| Crystal | Space group | Functional | Calculated Eg^SOC [eV] | measured |
|---|---|---|---|---|
| monoclinic Pd6PtIn | C2/m, no. 12 | DFT-r2SCAN | 0.00 | - |
| tetragonal La2CoIr3P4 | P-4m2, no. 115 | DFT-r2SCAN | 0.00 | - |
| semi-Heusler MnCuSb | - | DFT-r2SCAN | 0.00 | band gap = 0 eV (a metal, no gap) |
| orthorhombic Ta2NiTe5 | Cmcm, no. 63 | DFT-HSE06 | 0.00 | - |
| trigonal BiAuSe | P3m1, no. 156 | r2SCAN+rVV10 | 0.00 | - |
| monoclinic PdPtTe4 | P2/m, no. 10 | DFT-HSE06 | 0.00 | - |
| AgMn2SnCl8 | P2/m | r2SCAN+U | 0.00 | - |
| monoclinic Cs2NpV3F12 | C2/m, no. 12 | r2SCAN+U | 0.00 | - |
| hexagonal La2NiPtP2 | P-6m2, no. 187 | DFT-HSE06 | 0.00 | - |
| rhombohedral Bi2Cu4S5 | R-3m, no. 166 | DFT-HSE06 | 0.00 | - |
| monoclinic In2Ga3Bi2 | C2/m, no. 12 | r2SCAN+rVV10 | 0.00 | - |
| Y4HfCo5 | P4/mmm | DFT-r2SCAN | 0.00 | - |
| NbCo2Pt | P4/mmm | DFT-r2SCAN | 0.00 | - |
| tetragonal NiAg3Au12 | P4/mmm, no. 123 | DFT-r2SCAN | 0.00 | - |
| rhombohedral Sb4Te3 | R-3m, no. 166 | DFT-HSE06 | 0.00 | - |
| orthorhombic Hf3Ti2Cu3 | Immm, no. 71 | DFT-r2SCAN | 0.00 | - |